Computed values

Calculations on PdS₂ in Pbca, #61 with PBE+D3(BJ) yield a lattice constant a of 5.516 Å, a lattice constant b of 5.580 Å and a lattice constant c of 7.084 Å. Experimentally, it has a = 5.46, b = 5.541, c = 7.531 Å (diffraction, on the paper's own axes).
Calculations on HfTiSi₄ in P1̄, #2 with DFT-PBEsol yield a lattice constant a of 3.592 Å, a lattice constant b of 7.195 Å and a lattice constant c of 8.011 Å.